{"compound": "HfW2MoSi4", "space_group": "Pm", "method": "r2SCAN+SOC", "formation energy [eV/atom]": -0.2}
{"compound": "Al2Si2SO5", "space_group": "Cm", "method": "GGA-PBEsol", "formation energy [eV/atom]": -2.4}
{"compound": "YWB₄", "space_group": "P6/mmm, #191", "method": "PET-OMat-S (machine-learned potential)", "formation energy [eV/atom]": -0.5}
{"compound": "NiTa", "space_group": "P4/nmm, #129", "method": "r²SCAN", "formation energy [eV/atom]": -0.2}
{"compound": "KNa₂RbAg₂Bi₂", "space_group": "Pm, #6", "method": "GGA-PBEsol", "formation energy [eV/atom]": -0.2}
{"compound": "YVO4", "space_group": "I41/amd", "method": "LDA", "formation energy [eV/atom]": -3.4}
{"compound": "CdInGaTe₄", "space_group": "I4̄, #82", "method": "r²SCAN", "formation energy [eV/atom]": -0.5}
{"compound": "Ti₂Ag", "space_group": "I4/mmm, #139", "method": "vdW-DF-cx", "formation energy [eV/atom]": -0.1, "measured": "formation enthalpy = -6.901 kJ/mol (powder, direct synthesis calorimetry)"}
{"compound": "LaCuGa₂", "space_group": "R3̄m, #166", "method": "RPA@r2SCAN", "formation energy [eV/atom]": -0.5}
{"compound": "PbMnF₆", "space_group": "R3̄m, #166", "method": "r2SCAN+rVV10", "formation energy [eV/atom]": -2.7}
{"compound": "BiSbS₃", "space_group": "Pmn2₁, #31", "method": "vdW-DF3-opt2", "remark": "doubtful: it includes the strain energy of another functional's geometry", "formation energy [eV/atom]": -0.4}
{"compound": "Ti3Ga", "space_group": "Pm-3n", "method": "HSE", "remark": "doubtful: it includes the strain energy of another functional's geometry", "formation energy [eV/atom]": -0.3}
{"compound": "Cd2P2O7", "space_group": "C2/m", "method": "LDA", "remark": "doubtful: it includes the strain energy of another functional's geometry", "formation energy [eV/atom]": -2.1}
{"compound": "La₂ScAg₃", "space_group": "P4/mmm, #123", "method": "r²SCAN", "formation energy [eV/atom]": -0.2}
{"compound": "Cu₂InAuSn₂", "space_group": "P4̄m2, #115", "method": "BLYP", "formation energy [eV/atom]": 0.0}
{"compound": "Sr₂BiI", "space_group": "R3̄m, #166", "method": "r²SCAN", "formation energy [eV/atom]": -1.5}
{"compound": "Na2Ag3Br5", "space_group": "C2/m", "method": "rev-vdW-DF2", "remark": "doubtful: it includes the strain energy of another functional's geometry", "formation energy [eV/atom]": -1.1}
{"compound": "Mg₃ZnO₄", "space_group": "Pm3̄m, #221", "method": "HSE", "remark": "doubtful: it includes the strain energy of another functional's geometry", "formation energy [eV/atom]": -2.5}
{"compound": "Ag5In", "space_group": "P-62m", "method": "MACE-MPA-0 (machine-learned potential)", "formation energy [eV/atom]": 0.0}
{"compound": "Ti6Hf2NbIn3", "space_group": "Cmmm", "method": "optB88-vdW", "remark": "doubtful: it includes the strain energy of another functional's geometry", "formation energy [eV/atom]": -0.1}
{"compound": "La₂Ag₃Zn", "space_group": "Cm, #8", "method": "HSE", "formation energy [eV/atom]": -0.3}
{"compound": "BeZnTe₂", "space_group": "P4̄m2, #115", "method": "rev-vdW-DF2", "remark": "doubtful: it includes the strain energy of another functional's geometry", "formation energy [eV/atom]": -0.4}
{"compound": "cesium germanium tribromide", "space_group": "Pnma, #62", "method": "GGA-PBEsol", "formation energy [eV/atom]": -1.2}
{"compound": "Cu₂Si", "space_group": "R3̄m, #166", "method": "optB88-vdW", "formation energy [eV/atom]": 0.1}